When rutile SnO2 (P42/mnm) is calculated with PBEsol, the theoretical minimum vertical band gap is 1.006 eV. Measurements on it find a band gap of 3.6 eV (300 K, optical).
We ran PBEsol on the bcc Ra(110) surface (film 10.7 angstroms in thickness) and found that its electron work function is 2.38 eV.
We ran LDA on the SnPbTe2(110) surface (No. 123) (film 9.6 angstroms in thickness) (remark: doubtful: it includes the strain energy of another functional's geometry) and found that its surface energy per unit area is 0.32 J m⁻².
We ran PBEsol on P substituting for S (site 1 of 2) in Mg4S2SeTe (Imma) (1 in 8) and found that its lattice constant a is 7.568 Å, its lattice parameter b is 10.92 Å, its unit-cell edge length c is 7.810 Å, its avg. dopant–NN distance (6 neighbors) is 2.660 Å and its volume change per atom is 0.056 %.
We ran r²SCAN on the ordered PdTe0.5Se1.5(100) surface (No. 4) (film 6.1 angstroms in thickness) and found that its E_vac − E_VBM is 5.25 eV.
We ran r²SCAN on the (001) surface of PdSe2 (Pa-3) (9.4 Å film) and found that its average nearest-neighbor distance is 2.451 Å, its film thickness measured between the outermost atomic centers is 7.886 Å and its min. internuclear distance is 2.372 Å.
We ran PBE on the Re2N(10-10) surface (No. 194) (film 5.0 angstroms in thickness) and found that its average nearest-neighbor distance is 2.101 Å, its film thickness measured between the outermost atomic centers is 4.399 Å and its min. internuclear distance is 2.098 Å.
We ran r²SCAN on the (010) surface of RuIr5 (C2/m) (12.1 Å film) and found that its electron work function is 4.91 eV.
When a neutral Li interstitial defect (Li(i)) in beta-Si3N4 (42-atom cell, N-rich growth conditions) is calculated with PBEsol, the energy of formation is 2.03 eV.
We ran vdW-DF-cx on Y substituting for La (site 2 of 2) in cubic La2O3 (Ia-3) (1 in 16) and found that its substitution energy E_sub is -0.33 eV.
We ran PBEsol on the (110) surface of Ni2CuZn (Fm-3m) (8.0 Å film) (remark: doubtful) and found that its density of states within about 0.2 eV of the Fermi energy is 0.563 states/eV per atom.
When the GaVSb(0001) surface (No. 151) (film 6.9 angstroms in thickness) is calculated with PBEsol (remark: doubtful), the net magnetization is 0.32 μB per atom.